DFT (PBEsol) predicts that Pb$_3$Ge$_2$Se$_5$ (R$\bar{3}$m) (external pressure of 2 GPa) has a calculated band gap of 0.00 eV. In experiments on Pb0.6Ge0.4Se (alloy, Fm-3m) at ambient pressure, the band gap is 0.4 eV (295 K, optical absorption edge).
DFT (PBEsol) gives NbRuC$_2$ (P$\bar{6}$m2) (external pressure of 6 GPa) a volume of 11.9 Å³/atom.
DFT (PBEsol) gives Li3FeN2 (Ibam) (+0.5% uniaxial strain along [010]) a net magnetic moment μ of 0.13 μ_B/atom.
PET-OMat-S (machine-learned potential) gives MnZnTe$_2$ (P$\bar{3}$m1) (remark: not the ground state) an E$_f$ of -0.14 eV/atom.
revTPSS gives NiPtIr$_2$ (Pmmm) (remark: doubtful: it includes the strain energy of another functional's geometry) an E$_f$ of 0.09 eV/atom.
DFT (PBE) predicts that Pb2InNbO6 (Amm2) (+1% biaxial strain in the (100) plane) has a conduction-band effective mass of 0.78 m_e.
DFT (PBE) gives HoFe4Ge2 (P42/mnm) an E$_f$ of -0.30 eV/atom.
WC gives NbTiCN (P4/mmm) a lowest ω$_{opt}$(Γ) (< 0 if imaginary) of 235.9 cm^-1.